InNbO4 (Cmmm) was studied in SevenNet-l3i5 (machine-learned potential), where its formation energy equals -2.1 eV/atom.

ordered MoS0.25Se1.75 (No. 6) was studied in PBE+D3(BJ), where its V/N equals 19 A^3/atom.

Within GW (G₀W₀@PBE), GeZrO4 (No. 115) (same cell size and shape as HfZrO4) is found to have a theoretical band gap of 0.7 eV.

Within PET-OMAD-S (machine-learned potential), PbHg3SeTe3 (P4/mmm) (at 6 GPa) is found to have a V/N of 25 A^3/atom.

Within SevenNet-0 (machine-learned potential), L10 NiFe (P4/mmm) (-0.8% uniaxial strain along [001]) is found to have a total energy per atom referenced to zero strain of 0.313 meV per atom and a uniaxial stress (+ tensile, − compressive) of -1.126 GPa.

ordered Ga0.25In0.75N (No. 215) was studied in PBEsol+D3(BJ) (remark: without LO-TO splitting), where its highest phonon wavenumber at q = 0 (without LO–TO splitting) equals 633 cm^-1.

Al3As2Sb (P2/m) was studied in r2SCAN+D3(BJ) (remark: doubtful: it includes the strain energy of another functional's geometry), where its formation energy equals -0.1 eV/atom.

epsilon-indium monoselenide (+1% (0001) biaxial strain) was studied in PBE+D3(BJ), where its ε_zz (z normal to the (0001) plane) equals -0.767 %.

Within SevenNet-0 (machine-learned potential), SnSi5C6 (No. 5) is found to have a formation energy of -0.1 eV/atom.

NbPt2Ti3 (No. 26) was studied in PET-OMat-S (machine-learned potential), where its V/N equals 17 A^3/atom.

Within r2SCAN+rVV10, PdRuSi (No. 189) is found to have a density of states N(E) averaged over approximately E_F ± 0.2 eV of 0.590 states/eV per atom, a spin polarisation in the vicinity of the Fermi level of -3.90 % and a maximum spin magnetic moment on a single atom of 0.528 μ_B.

GeBiSbTe4 (C2/m) (+1% biaxial strain in the (010) plane) was studied in DFT-LDA (remark: doubtful: the average over energy may be far from the value at the Fermi level itself, and can even change the other way), where its density of states N(E) averaged over approximately E_F ± 0.4 eV equals 0.440 states/eV per atom.

Within DFT (PBE), LuAl3O6 (No. 146) is found to have a reciprocal of the direction-averaged inverse hole effective mass of 2.394 m0, a polycrystalline shear modulus in the Voigt-Reuss-Hill approximation of 100.3 GPa, an E_Hill of 255.4 GPa, a c11 of 366.6 GPa and a c12 of 158.1 GPa.

CSi5N8 (I-4) was studied in PET-MAD-S 1.6 (machine-learned potential), where its formation energy equals -0.8 eV/atom.

Heusler Co2ZnGe was studied in DFT (PBEsol), where its density of states N(E) averaged over approximately E_F ± 0.2 eV equals 0.660 states/eV per atom and its mean magnitude of the group velocity on the Fermi surface equals 2.606 10⁵ m/s.

Within MS2, fcc palladium (-1% (001) biaxial strain) is found to have a theoretical band gap of 0.0 eV. Experiment gives unstrained Pd (Fm-3m) a band gap of 0 eV (a metal, no gap).

CdZnO2 (P3m1) (-3% uniaxial strain along [0001], other dimensions held) was studied in SevenNet-l3i5 (machine-learned potential) (remark: without LO-TO splitting), where its highest phonon wavenumber at q = 0 (without LO–TO splitting) equals 540 cm^-1.

magnesium titanate (MgTiO3) (No. 99) (at a pressure of 15 GPa) was studied in SCAN (remark: doubtful), where its electron effective mass equals 0.80 m0.

ordered Sc0.5In0.5N (No. 166) was studied in DFT (PBE), where its density ρ equals 6.347 g/cm^3 and its mean nearest-neighbour (NN) spacing equals 2.288 Å.

Within DFT (PBEsol), rhombohedral potassium niobate is found to have a formation energy of -2.6 eV/atom. Experiment gives KNbO3 (orthorhombic perovskite, Amm2) a formation enthalpy of -1336 kJ/mol (powder, 298 K, oxide melt solution calorimetry with thermochemical cycle).

Within DFT (PBE), HgZn5S4Se2 (No. 8) (+1.5% equibiaxial strain in (001), other strain components zero) is found to have an electron effective mass of 0.11 m0.

Within DFT (PBE), CdZn3O4 (Amm2) (-1% biaxial strain in the (001) plane) (remark: doubtful: the gap is so narrow that the bands may be inverted) is found to have a reciprocal of the direction-averaged inverse hole effective mass of 0.159 m0.

Within DFT (PBEsol), ordered CsCl0.6Br0.4 (No. 65) is found to have a formation energy of -2.0 eV/atom.

PbAl2TiO6 (No. 123) (at a pressure of 5 GPa) was studied in DFT (PBE), where its lattice constant a equals 3.679 Å, its lattice constant c equals 7.395 Å, its density ρ equals 6.719 g/cm^3, its mean nearest-neighbour (NN) spacing equals 1.971 Å, its minimum first-shell distance around Pb equals 2.601 Å and its longest Pb bond length in the first coordination shell equals 2.813 Å.